Simulation summary

- Cs₂ZrPCl (P6̄m2, #187): LDA (remark: doubtful: it includes the strain energy of another functional's geometry) formation enthalpy -0.83 eV atom⁻¹
- Ni₂MnIn (Fm3̄m, #225): PET-OMat-S (machine-learned potential) formation enthalpy -0.11 eV atom⁻¹; vs expt.: formation enthalpy = -97.99 kJ/mol (298 K, direct reaction calorimetry)
- Hg₅Se₂Te₃ (Cm, #8): PW91 (remark: doubtful: it includes the strain energy of another functional's geometry) formation enthalpy -0.21 eV atom⁻¹
- Zn₂SnS₃ (P3̄m1, #164): PBEsol formation enthalpy -0.50 eV atom⁻¹
- TiCl2 (Fm-3m): PBEsol formation enthalpy -1.25 eV atom⁻¹; vs expt.: TiCl2 (P-3m1): formation enthalpy = -123 kcal/mol (298 K)
- Ti2HfCN2 (I4mm): revPBE (remark: doubtful: it includes the strain energy of another functional's geometry) formation enthalpy -1.49 eV atom⁻¹
- Cd₂SSe (P3m1, #156): revTPSS (remark: doubtful: it includes the strain energy of another functional's geometry) formation enthalpy -0.55 eV atom⁻¹
- TaWS₄ (P6̄m2, #187): SCAN (remark: doubtful: it includes the strain energy of another functional's geometry) formation enthalpy -0.97 eV atom⁻¹
- HgZnSTe (R3m, #160): PET-OMat-S (machine-learned potential) formation enthalpy -0.28 eV atom⁻¹
- WNb₂CrN₄ (P3̄m1, #164): r2SCAN (remark: not the ground state; doubtful: it includes the strain energy of another functional's geometry) formation enthalpy -0.88 eV atom⁻¹
- Sn₂ZnO₃ (Cmm2, #35): RPBE (remark: doubtful: it relaxed to a cell whose proportions differ from the given one's by over 8%) formation enthalpy -1.10 eV atom⁻¹
- InAlPAs (Pmn2₁, #31): TPSS (remark: doubtful: it includes the strain energy of another functional's geometry) formation enthalpy -0.36 eV atom⁻¹
- La₃Mn₃Sb₄ (Fdd2, #43): PBE formation enthalpy -0.51 eV atom⁻¹
- MgZr2As3Cl (P4/mmm): MACE-MPA-0 (machine-learned potential) formation enthalpy -0.93 eV atom⁻¹
- Sr-åkermanite (strontium magnesium disilicate): PBEsol formation enthalpy -3.09 eV atom⁻¹; vs expt.: formation enthalpy = -921.74 kcal/mol, or -3.3309 eV/atom (298 K)
- CdHgBr₄ (P4̄m2, #115): PBE+D3(BJ) formation enthalpy -0.81 eV atom⁻¹
- CoNiIn (P3m1, #156): PET-OMat-S (machine-learned potential) formation enthalpy 0.12 eV atom⁻¹
- TaZrTe₄ (P2/m, #10): r²SCAN+rVV10 formation enthalpy -0.71 eV atom⁻¹
- CSi₃ (Pm, #6): PET-OMAD-S (machine-learned potential) formation enthalpy 0.24 eV atom⁻¹
- Pb₃HfTi₂O₉ (P4mm, #99): PBEsol formation enthalpy -2.42 eV atom⁻¹
- Ag₂ZnSnTe₄ (Aem2, #39): SevenNet-0 (machine-learned potential) formation enthalpy -0.22 eV atom⁻¹
- Nb₃CN₂ (P3̄m1, #164): PET-MAD-S 1.6 (machine-learned potential) formation enthalpy -1.00 eV atom⁻¹
- CaSrZr2O6 (Cmmm): r2SCAN formation enthalpy -3.59 eV atom⁻¹
- Co₈Si₃Ge (Pm, #6), ferromagnetic order: r2SCAN (remark: doubtful: it includes the strain energy of another functional's geometry) formation enthalpy -0.26 eV atom⁻¹